Calculated properties

When ordered Ge₀.₅Si₀.₅O₂ (No. 4) is calculated with HSE06@PBE, the calculated direct band gap is 5.875 eV. We ran HSE06@PBE on the (010) surface of GaAl2As3 (Imm2) (12.2 Å film) and found that its calculated direct band gap is 2.273 eV. When ordered W₀.₅Mo₀.₅Se₂ (No. 59) is calculated with r²SCAN+rVV10, the calculated direct band gap is 1.196 eV. In the lab, W0.5Mo0.5Se2 (alloy, P63/mmc) shows a smallest direct gap of 1.6 eV (80 K, reflectance). We ran HSE06@PBE on the zinc metastannate(100) surface (No. 12) (slab thickness = 12.6 Å) and found that its calculated direct band gap is 2.229 eV. In the lab, bulk ZnSnO3 (R-3) shows an optical gap of 3.7 eV (at an unstated temperature, by optical absorption). We ran non-SCC DFTB+LJ (tight binding) on a 2D form of boron nitride (No. 187) (thickness of 2 layers) and found that its calculated direct band gap is 3.928 eV. In experiments on BN (hexagonal (layered), P63/mmc), the smallest direct gap is 6.42 eV (film, 300 K, photocurrent excitation spectroscopy). We ran HSEsol on Ga₂AlAs₂Sb (No. 44) and found that its calculated direct band gap is 1.186 eV. We ran PBE on the zincblende cadmium telluride(110) surface (No. 216) (slab thickness = 4.7 Å) and found that its calculated direct band gap is 1.941 eV. As measured, bulk CdTe (F-43m) has a band gap of 1.44 eV. When the Ga₃P₂As(100) surface (No. 119) (slab thickness = 3.9 Å) is calculated with HSE06@PBE, the calculated direct band gap is 2.495 eV. When a 2D form of SrBiS₂F (No. 129) (thickness of 2 layers) is calculated with GLLB-SC (remark: doubtful: the k-points may have missed a band edge, or a crossing of bands), the calculated direct band gap is 1.507 eV. As measured, SrBiS2F (P4/nmm) has an optical gap of 1.07 eV (at an unstated temperature, by optical absorption, on a powder). When a 2D form of MoAsF (No. 160) (1-layer) is calculated with HSE03, the calculated direct band gap is 2.004 eV. We ran HSE06@PBE on the (101̄0) surface of zincite (zinc(II) oxide) (slab thickness = 14.0 Å) and found that its calculated direct band gap is 2.515 eV. Experiment gives bulk ZnO (wurtzite, P63mc) a band gap of 3.2 eV. When the (110) surface of TiWTe8 (P422) (9.1 Å film) is calculated with HSEsol (remark: doubtful: the step to a band edge, which was taken from another method's bands, may not hold here), the calculated direct band gap is 0.413 eV.